Computed values

formula, space group, system, measured, theory, V/N [Å³/atom]
orthorhombic Mg2Gd2O5, "Pnnm, #58", -, -, r²SCAN, 14
triclinic Mo2SnO5, "P-1, #2", -, -, r2SCAN+rVV10, 14
hexagonal Al2VLa, "P63/mmc, #194", -, -, r²SCAN, 21
CdI2-type SiS2, "P-3m1, #164", -, SiS2 (I-42d): volume 21.34 Å³/atom (diffraction), r2SCAN+rVV10, 18
rhombohedral RhAlBaO4, "R-3m, #166", -, -, r²SCAN, 15
trigonal In2Cu3Sb4, "P3, #143", -, -, r2SCAN+rVV10, 26
monoclinic Fe3CrAs3, "P21/m, #11", -, -, r2SCAN+rVV10, 15
orthorhombic Mo2CaO6, "Pnma, #62", ISPIN = 1, -, r²SCAN, 12
orthorhombic CuThAsSe, "Pnma, #62", -, -, r²SCAN, 23
orthorhombic TiMnTe2, "Pmna, #53", -, -, r2SCAN+rVV10, 26
B2 CdO, -, -, CdO (Fm-3m): volume 12.95 Å³/atom (diffraction), r²SCAN, 12
triclinic Ni3BaSe4, "P-1, #2", -, -, r²SCAN, 22
V5S8, C2/m, -, -, r²SCAN, 17
tetragonal Zn6PdV, "P4/mmm, #123", -, -, PBEsol, 14
rhombohedral Ti2AsF, "R-3m, #166", -, -, r2SCAN+U, 23
monoclinic VGd, "P21/c, #14", -, -, r²SCAN, 24
monoclinic Zr3Se5, "C2/m, #12", -, -, r2SCAN+rVV10, 24
cubic Cu3SrO4, "Pm-3n, #223", -, -, r2SCAN+U, 11
monoclinic MoLa2O6, "C2/c, #15", ISPIN = 1, MoLa2O6 (I-42m): volume 14.85 Å³/atom (diffraction), r²SCAN, 14
rhombohedral GeMo2Te5, "R3m, #160", -, -, optB86b-vdW, 27
monoclinic Ga2YLaO6, "C2/c, #15", -, -, r²SCAN, 14
Bi4Co3IO14, Cm, -, -, r2SCAN+U, 13
cubic Sc2Pd3S6, "Im-3m, #229", -, -, rev-vdW-DF2, 23
RhRu2O6, P42/mnm, -, -, r²SCAN, 10